Calculations on orthorhombic Sr2AsF in #59 with DFT-r2SCAN yield a crystal density of 4.18 g/cm3, an energy relative to competing phases of 33 meV/atom and a cohesion energy of 4.23 eV per atom.

Calculations on chalcopyrite MgSiAs2 in I-42d with r²SCAN0 yield a V/N of 23 Å³ per atom.

Calculations on cubic perovskite ZrBaO3 with DFT-HSE06 yield a calculated band gap Eg of 4.7 eV. As measured, it has a band gap of 4.97 eV (powder, 295 K, diffuse reflectance).

Calculations on BaCdSbF in P4/nmm with r²SCAN+rVV10 yield a heat of formation of -2.0 eV per atom.

With G0W0 with the Wannier-Mott model (from r²SCAN), we obtain for trigonal AlCaSiH in #156 (remark: with the binding by the Wannier-Mott model) a lowest direct excitonic transition energy from G₀W₀ and the Bethe–Salpeter equation of 1.82 eV.

Calculations on trigonal Fe2BaH6 in #162 (non-spin-polarized) with DFT-r2SCAN yield a crystal density of 4.69 g/cm3 and a cohesion energy of 2.89 eV per atom.

Calculations on monoclinic SiSeS in #14 with r²SCAN+rVV10 yield a heat of formation of -0.6 eV per atom.

Calculations on calcite-type VBO3 with DFT-HSE06 yield a heat of formation of -2.7 eV per atom.

With diffusion Monte Carlo on cohesion (with LDA's fixed nodes), we obtain for Sr3Al2O6 in I4/mmm a DMC cohesive energy of 5.84 eV per atom.

Calculations on triclinic Mo2Ag2O7 with r²SCAN+U yield a heat of formation of -1.5 eV per atom.

With Slack's formula on rev-vdW-DF2's elastic constants, we obtain for orthorhombic ScBiSe3 in #62 a κL (Slack, 300 K) of 0.8 W m-1 K-1.

With r²SCAN+rVV10, we obtain for orthorhombic Ag3Sm2RbSe5 in #63 a heat of formation of -1.3 eV per atom.